## Mo2S3Se (Pmc21), neutral Se-on-S antisite (site 2 of 3), 24-atom cell
HSE06+D3(BJ) results
theoretical widest gap near the Fermi level: 1.340 eV
theoretical gap between filled and empty levels: 1.340 eV
lab value: Mo2S3Se (alloy, P63/mmc): optical gap 1.79 eV (1 layer, photoluminescence)

## tetragonal rubidium lithium telluride RbLiTe (No. 129), neutral interstitial O atom, 48 atoms/cell
AM05 results
theoretical widest gap near the Fermi level: 2.025 eV
theoretical gap between filled and empty levels: 2.025 eV

## monoclinic rubidium potassium yttrium fluoride Rb2KYF6 (No. 14), neutral K interstitial, 40 atoms/cell
HSE06 results
theoretical widest gap near the Fermi level: 8.123 eV
theoretical gap between filled and empty levels: 0.000 eV

## cubic thallium rhenium chloride Tl2ReCl6 (No. 225), O-for-Cl substitution, 1-in-24 replacement
HSE06 results
remark: not the ground state
theoretical widest gap near the Fermi level: 2.187 eV
theoretical gap between filled and empty levels: 2.187 eV
net spin moment of the cell: 9 μB
largest spin moment on one atom: 2.095 μB

## tetragonal aluminum sulfide Al2S3 (No. 109)
rev-vdW-DF2 results
theoretical widest gap near the Fermi level: 3.182 eV
theoretical gap between filled and empty levels: 3.182 eV
lab value: Al2S3 (α, P61): band gap 4.1 eV (300 K)

## Sn2GeS2Se4, Bi-for-Sn substitution in a sheet, 7.14% Bi substitution
HSE06 results
theoretical widest gap near the Fermi level: 0.756 eV
net spin moment of the cell: 1 μB
largest spin moment on one atom: 0.141 μB

## trigonal sodium lithium zinc oxide NaLiZnO2 (No. 156)
PBEsol+U results
theoretical widest gap near the Fermi level: 1.878 eV
theoretical gap between filled and empty levels: 1.878 eV

## trigonal Mg2SiO4 (No. 164), Sn-for-Si substitution, 25% Sn substitution
LDA results
theoretical widest gap near the Fermi level: 3.350 eV
theoretical gap between filled and empty levels: 3.350 eV
lab value: undoped Mg2SiO4 (forsterite, Pnma): band gap 8.4 eV (single crystal)

## YFBr2, I-for-Br substitution in a sheet, 1-in-18 replacement
HSE06 results
theoretical widest gap near the Fermi level: 4.551 eV
theoretical gap between filled and empty levels: 4.551 eV

## thortveitite-type Y2Si2O7
HSEsol results
theoretical widest gap near the Fermi level: 6.566 eV
theoretical gap between filled and empty levels: 6.566 eV

## monoclinic potassium sodium copper arsenide K3NaCu2As2 (No. 6)
HSE06 results
theoretical widest gap near the Fermi level: 1.511 eV
theoretical gap between filled and empty levels: 1.511 eV

## tetragonal PbSn2SSe2 (No. 139), neutral Se vacancy, 30 atoms/cell
HSE06 results
remark: doubtful: the cells may differ in a second way, such as a distortion that only some of them made, so their differences needn't come from the stated change
theoretical widest gap near the Fermi level: 0.316 eV
theoretical gap between filled and empty levels: 0.316 eV